* Cu1 La3 N3 (space group P4/mmm, #123): DFT (PBEsol) formation enthalpy -1.19 eV atom⁻¹
* Mo2 Ni1 Si2 (space group P4/mbm, #127): r2SCAN-L electronic density of states near the Fermi level (within about 0.2 eV) 0.607 states/eV per atom
* zinc-blende CdSe (space group F-43m), -2% biaxial strain in the (110) plane: r2SCAN-L calculated VBM–CBM gap 0.80 eV [experiment: unstrained CdSe (sphalerite, F-43m): band gap 1.7 eV (300 K, direct)]
* Al5In3 (space group Amm2): DFT (PBEsol) (remark: doubtful: the cell and its end members may not have kept one structure) enthalpy of mixing ΔH_mix with respect to pure P63/mmc aluminum and P63/mmc indium 153.9 meV/atom
* half-Heusler HfPtGe: PET-OMAD-S (machine-learned potential) incompressibility 157 GPa
* Ga2 In1 Mn2 (space group Cmmm, #65): PET-OMat-S (machine-learned potential) (remark: not the ground state) incompressibility 60 GPa
* FeCr2S4 (iron thiochromite) (space group C2/m, #12), external pressure of 12 GPa: PET-OMat-S (machine-learned potential) (remark: without LO-TO splitting) maximum zone-center phonon frequency (no LO-TO splitting) 461 cm^-1 [experiment: FeCr2S4 (cubic spinel, Fd-3m) at ambient pressure: highest zone-centre phonon 380 cm⁻¹ (single crystal, FIR reflectivity)]
* beta1-Cu3Al (space group Fm-3m, #225), biaxially strained by +2% in the (111) plane: DFT (PBEsol) electronic density of states near the Fermi level (within about 0.2 eV) 0.272 states/eV per atom, average v_F 11.61 10⁵ m/s, strain energy 10.07 meV/atom, mean in-plane stress σ_∥ (positive = tensile) 6.561 GPa